First-principles data

TiBrCl [#129] was studied in PBE, where its harmonic mean of the directional hole effective masses equals 2.466 mₑ and its largest local magnetic moment (spin contribution) equals 1.442 Bohr magnetons.
Within PBEsol, β-AlGaO3 is found to have a mean Ga–neighbor distance (6 nearest neighbors) of 2.001 Å.
Within r²SCAN, substitutional Zn on the Ni site (next to 12 Ni) in CuNi7 [#225] (1 of 28 replaced) (remark: doubtful) is found to have a cell spin magnetic moment of 17.86 Bohr magnetons.
Within TPSS, a neutral V vacancy (site 3 of 3) in TaVN2 [P3] (36-atom cell) is found to have a D(E) averaged from about 0.4 eV below to about 0.4 eV above E_F of 0.259 states/eV per atom.
A (100)-oriented surface of güggenite (MgCu2O3) (8.1 Å slab) was studied in PBEsol, where its valence band maximum below the vacuum level equals 4.7 eV.
The (11-20) surface of GaAlNP [P3m1] (5.2 Å film) was studied in PBEsol, where its valence band maximum below the vacuum level equals 5.4 eV.
Within HSE06, 8H-ZnS [P63mc] is found to have a theoretical largest spacing between adjacent energy levels near the Fermi level of 3.489 eV and a theoretical E_gap (HOMO-LUMO) of 3.489 eV. Measurements on ZnS (P63mc) find a band gap of 3.83 eV (8H).
The (110) surface of HfFeSe [F-43m] (6.1 Å film) was studied in PBE (remark: doubtful), where its work function φ equals 3.6 eV.
Substitutional Bi on the Si site (site 2 of 2) in SnSi2Ge3 [#156] (1 of 8 replaced) was studied in LAK, where its energy of substitution equals 1.0 eV.
Within r²SCAN, ordered Ge0.25Si0.75 (010) [#31] (hydrogen-terminated film, 7.8 Å thick) (remark: doubtful: it includes the strain energy of another functional's geometry) is found to have an E_surf with the bulk solid and H2 molecules as reference states of 0.243 J/m2.
A neutral Nb-on-W antisite defect (site 1 of 2) in NbW2MoS8 [#156] (supercell of 36 atoms) was studied in PBE+D3(BJ), where its average outward displacement of the defect's nearest neighbors equals 0.033 Å and its largest atomic shift in the host crystal equals 0.038 Å.
Within PBE, Ge-I (111) (hydrogen-terminated film, 6.7 Å thick) is found to have an EA of 4.1 eV.
The (100) surface of Cd2ZnS2Se [Imm2] (4.1 Å film) was studied in PBE+D3(BJ), where its theoretical electronic band gap equals 2.2 eV.
Na2IrO3 [C2/m] was studied in HSE06, where its largest local magnetic moment (spin contribution) equals 0.463 Bohr magnetons. In experiments on it, the ordered moment is 0.22 μB (for Ir, at a low temperature, by neutron diffraction, on a single crystal).
Pb6SSe2Te3 (010) [#12] (19.9 Å slab) was studied in PET-OMat-S (machine-learned potential), where its surface energy γ equals 0.3 J/m2.
Within PBEsol, a neutral W-on-Se antisite defect in a sheet of WSeTe (supercell of 36 atoms) (remark: doubtful: the moment doesn't fit the electron count, so bands are partly filled on this k-mesh) is found to have a cell spin magnetic moment of 0.999 Bohr magnetons and a largest local magnetic moment (spin contribution) of 0.261 Bohr magnetons.